Calculated properties

formula; space group; functional; remark; magnetic moment per atom [μB per atom]; experiment
Pb23SnO24; Amm2; HSE06+D3; -; 0.00; -
BeCdGe2P4; I-4; HSE06 hybrid DFT; -; 0.00; -
CsF5K2Pd; P4/mbm; r2SCAN+rVV10; -; 0.00; -
La3MgBi5; P63/mcm; r2SCAN+rVV10; -; 0.00; -
Ir4Sn5; P-4c2; r2SCAN+rVV10; -; 0.00; -
Rb2S3Si; C2/m; r2SCAN meta-GGA; -; 0.00; -
Ba8O24PbZn15; Fmm2; r2SCANh; -; 0.00; -
Cu8Li6Mo12O48Zn; P1; r2SCAN meta-GGA; the magnetic order is undecided; 0.00; -
Bi2Ca3O; Cmcm; r2SCAN+rVV10; -; 0.00; -
Ag2CdS3SeSi; Pmn2_1; r2SCAN+rVV10; -; 0.00; -
Ag8Cd3Ge4Se4Te12Zr; Cm; r2SCAN+rVV10; -; 0.00; -
GdMgPd; P-62m; r2SCAN meta-GGA; the magnetic order is undecided; 2.54; -
double perovskite Ca2MnO6Re; -; r2SCAN meta-GGA; -; 0.00; -
ISe15Zn16; Cm; r2SCANh; -; 0.00; -
La8YCu7O24; Pm-3m; r2SCANh; -; 0.05; -
Fe3Sn2; R-3m; DFT (PBEsol); -; 1.19; net moment 1.26 μB/atom (roughly, at 5 K, by magnetometry, on a single crystal)
NiSn2Zr6; P-62m; r2SCAN meta-GGA; -; 0.00; -
B2NiO6Sn; P2/c; r2SCAN+U; -; 0.00; -
Ba2O6TeZn; R-3m; HSE06 hybrid DFT; -; 0.00; -
K2O5Ti2; C2/m; r2SCAN+rVV10; -; 0.00; -
N3W2; P6_3/mmc; r2SCAN+rVV10; -; 0.00; -
Sc2Nb3Si3; Amm2; r2SCAN+rVV10; -; 0.00; -
InO9P3; Cc; HSE06 hybrid DFT; -; 0.00; -
Ca3MnNiO6; R-3c; r2SCAN meta-GGA; -; 0.00; -